[DFT (PBEsol)] MgPb2SnS4 in C2/m (remark: doubtful: the gap is so narrow that the bands may be inverted): effective mass of electrons = 0.25 m_0
[mTASK] C₇H₇Cl₂CuN₇ in P1̄, P = 3 GPa: net magnetization = 0.0 Bohr magnetons per atom
[r2SCAN+D3(BJ)] C10H8 in P21/c, at 1.5 GPa: calculated Eg^dir = 3.194 eV; vs observed: C10H8 (P21/c) at ambient pressure: band gap 5.5 eV (upper end of the quoted range of measured gaps)
[DFT (PBEsol)] MgZnPt₃Si in R3m: E_form = -0.6 eV per atom
[r2SCAN+D3(BJ)] C4H4I2HgN2 in C2/c (remark: doubtful): effective mass of electrons = 0.68 m_0
[HISS] Ni5S in P-1, on the lattice of Pd5S: calculated band-gap energy = 0.0 eV
[r2SCAN meta-GGA] CuFeSb in P4/nmm: bulk modulus B0 = 106 GPa
[r2SCAN+D3(BJ)] ordered Ga₀.₆₂₅Al₀.₃₇₅Se₀.₆₂₅S₀.₃₇₅ in P3m1, P = 3 GPa: lattice parameter a = 3.628 Å, cell parameter along the c axis = 30.54 Å, density ρ = 4.392 g cm⁻³, mean nearest-neighbour distance = 2.376 Å, minimum first-shell coordination distance d_min of Al = 2.312 Å, maximum distance from Al to its first-shell neighbors = 2.542 Å